DFT results

| formula | symmetry | system | method | calculated Eg [eV] | experiment |
|---|---|---|---|---|---|
| monoclinic Hf₂Na₂O₅ | C2/m | [100] axis strained uniaxially by -0.75% | SOGGA | 3.46 | - |
| cubic PdYAs | F4̄3m | - | r²SCANh | 0.94 | - |
| rhombohedral Bi₂Sr₃Se₄Te₂ | R3̄m | - | rVV10 | 0.65 | - |
| ThNF | R-3m | +2.25% biaxial strain in the (0001) plane, other dimensions held | HSE | 3.30 | unstrained ThNF (R-3m): band gap 3.0 eV (approximate experimental value) |
| tetragonal SnInAgTe₄ | I4̄ | - | DFT-LDA | 0.36 | - |
| monoclinic InSbO₄ | P2₁/c | - | HSE12s | 3.49 | - |
| Mg2Sn4S5Se | Pmm2 | on the lattice of Mg2Pb4S5Se | HSE | 0.56 | - |
| In3AlN2As2 | Cm | - | HSE | 0.00 | - |